Simulation summary

With LDA, we obtain for GeSiC (P-3m1) (-3.6% biaxial strain in the (0001) plane, other dimensions held) a DOS within ~0.2 eV of E_F of 0.168 states/eV per atom.

Calculations on Fe3Cu (P4/mmm) (on the lattice of Fe3Ir) with PBEsol+SOC yield a DOS within ~0.2 eV of E_F of 0.802 states/eV per atom, a maximum local spin moment of 2.584 μ_B and a magnitude of the largest atomic orbital magnetic moment of 0.051 μ_B.

Calculations on intermetallic CuAg₆Sn₂ (P6̄2m) with SG4 (remark: doubtful: the k-mesh, or the interpolation on it, may be too coarse) yield a DOS within ~0.2 eV of E_F of 0.246 states/eV per atom.

Calculations on intermetallic MoNiAg₂Al₆ (Amm2) with LDA yield a DOS within ~0.2 eV of E_F of 0.342 states/eV per atom.

Calculations on yttrium uranium oxide (YUO₄) (P4/mmm) (+0.8% biaxial strain in the (001) plane) with MGGAC (remark: doubtful) yield a DOS within ~0.2 eV of E_F of 0.147 states/eV per atom and a degree of spin polarisation around E_F of 100 %.

With mBEEF, we obtain for intermetallic Mg₃PdGa₃Sn₂ (P6̄2m) a DOS within ~0.2 eV of E_F of 0.329 states/eV per atom.

Calculations on UCoP2 (I4/mmm) with PBEsol yield a DOS within ~0.2 eV of E_F of 1.273 states/eV per atom, a degree of spin polarisation around E_F of 38.02 %, a shear modulus (VRH average) of 76.78 GPa, an aggregate Young's modulus Y (VRH) of 196.1 GPa, an elastic stiffness constant C11 of 269.2 GPa and an elastic stiffness constant C12 of 60.97 GPa.

Calculations on Ba₂In₂P₂O (I4/mmm) with HSE06 yield a DOS within ~0.2 eV of E_F of 0.358 states/eV per atom.

Calculations on Cu (R3̄m) with OFR2 yield a DOS within ~0.2 eV of E_F of 0.305 states/eV per atom and a mean Fermi velocity ⟨v_F⟩ of 10.10 10⁵ m/s.

With GAM, we obtain for barium ruthenium cadmium nitride (Ba₂RuCdN) (P4/mmm) a DOS within ~0.2 eV of E_F of 0.622 states/eV per atom, a shear modulus (VRH average) of 24.16 GPa, an aggregate Young's modulus Y (VRH) of 61.50 GPa, an elastic stiffness constant C11 of 77.66 GPa, an elastic stiffness constant C12 of 5.37 GPa and an elastic stiffness constant C13 of 23.82 GPa.

With vdW-DF3-opt2, we obtain for beryllium silver lead sulfide (BeAg₂PbS₄) (I4̄2m) a DOS within ~0.2 eV of E_F of 0.431 states/eV per atom.

With r2SCAN+SOC, we obtain for intermetallic VCd₃ (Pm3̄m) a DOS within ~0.2 eV of E_F of 0.676 states/eV per atom, a maximum local spin moment of 2.709 μ_B and a magnitude of the largest atomic orbital magnetic moment of 0.073 μ_B.

Calculations on sodium copper lanthanum phosphide (NaCu₂LaP₂) (P3̄m1) with TM yield a DOS within ~0.2 eV of E_F of 0.140 states/eV per atom.

Calculations on nickel selenide (NiSe₂) (C2/m) (+3.6% biaxial strain in the (001) plane) with r2SCAN+rVV10 yield a DOS within ~0.2 eV of E_F of 0.538 states/eV per atom.

With r2SCAN, we obtain for LaNiAs (P63/mmc) (on the lattice of LaNiSb) a DOS within ~0.2 eV of E_F of 0.344 states/eV per atom and a maximum local spin moment of 0.000 μ_B.

Calculations on intermetallic Ta₂CrAg (P4/mmm) with WC yield a DOS within ~0.2 eV of E_F of 0.887 states/eV per atom and a mean Fermi velocity ⟨v_F⟩ of 2.832 10⁵ m/s.

Calculations on intermetallic BaMgAgGa (R3m) (at 1.5 GPa) with PBEsol+D3(BJ)+SOC yield a DOS within ~0.2 eV of E_F of 0.642 states/eV per atom and a mean Fermi velocity ⟨v_F⟩ of 3.555 10⁵ m/s.

With optB86b-vdW, we obtain for intermetallic Co₇Pb (I4/mmm) a DOS within ~0.2 eV of E_F of 1.339 states/eV per atom, a degree of spin polarisation around E_F of -68.78 % and a maximum local spin moment of 1.565 μ_B.

Calculations on intermetallic V₃Nb₂Al (P4/mmm) with HISS+SOC yield a DOS within ~0.2 eV of E_F of 0.713 states/eV per atom.

Calculations on barium osmium nitride (BaOsN₃) (Pmc2₁) with HSE06 yield a DOS within ~0.2 eV of E_F of 0.133 states/eV per atom.

With HSE06, we obtain for intermetallic FeIr₈ (I4/mmm) (+1% biaxial strain in the (001) plane) a DOS within ~0.2 eV of E_F of 0.697 states/eV per atom, a degree of spin polarisation around E_F of 16.28 % and a maximum local spin moment of 3.605 μ_B.

Calculations on iron manganese silicide (FeMn₂Si₂) (Immm) (on the lattice of FeTi2Si2) with vdW-DF-cx yield a DOS within ~0.2 eV of E_F of 0.614 states/eV per atom, a degree of spin polarisation around E_F of -26.67 % and a maximum local spin moment of 2.973 μ_B.

With HSE06, we obtain for intermetallic Au₃Pd₇ (C2/m) a DOS within ~0.2 eV of E_F of 0.646 states/eV per atom.

Calculations on MoNi3 (Pmmn) (-2.4% biaxial strain in the (010) plane) with PBEsol yield a DOS within ~0.2 eV of E_F of 0.963 states/eV per atom, a strain-induced change in total energy of 20.71 meV atom⁻¹ and a mean in-plane stress σ_∥ (positive = tensile) of -11.34 GPa.

With rMS-RPBEl, we obtain for intermetallic AgNi₃Al₄ (P4/mmm) a DOS within ~0.2 eV of E_F of 0.335 states/eV per atom.

Calculations on In2GaTe2S (P4mm) (at 3 GPa) with TM yield a DOS within ~0.2 eV of E_F of 0.392 states/eV per atom.

With r2SCAN-L, we obtain for tungsten hafnium carbide (W₂Hf₃C₅) (R3̄m) a DOS within ~0.2 eV of E_F of 0.331 states/eV per atom.

Calculations on Cs₂NaNbOF₅ (I4mm) with MGGAC (remark: doubtful: the average over energy may be far from the value at the Fermi level itself, and can even change the other way) yield a DOS within ~0.2 eV of E_F of 0.549 states/eV per atom.

With rVV10, we obtain for CuGaSb (I4mm) a DOS within ~0.2 eV of E_F of 0.415 states/eV per atom and a mean Fermi velocity ⟨v_F⟩ of 8.254 10⁵ m/s.

With PBEsol, we obtain for gold silver antimonide (Au₅AgSb) (P4/mmm) (-4.5% biaxial strain in the (100) plane) a DOS within ~0.2 eV of E_F of 0.361 states/eV per atom, a strain-induced change in total energy of 22.71 meV atom⁻¹ and a mean in-plane stress σ_∥ (positive = tensile) of -4.997 GPa.

Calculations on manganese nitride (Mn₃N₂) (I4/mmm) (+2% biaxial strain in the (001) plane, other dimensions held) with OFR2 (remark: not the ground state; doubtful: a control may not isolate what it is meant to, or may not be quite as described) yield a DOS within ~0.2 eV of E_F of 0.597 states/eV per atom, a degree of spin polarisation around E_F of -19.04 % and a maximum local spin moment of 2.919 μ_B. Experimentally, unstrained Mn3N2 (I4/mmm) has an ordered moment of 3.4 μB (for Mn, 11 K, neutron powder diffraction).

Calculations on zirconium molybdenum germanide (Zr₂MoGe₂) (P4/mbm) (+2% biaxial strain in the (100) plane) with r2SCAN (remark: doubtful: the k-mesh, or the interpolation on it, may be too coarse) yield a DOS within ~0.2 eV of E_F of 0.297 states/eV per atom.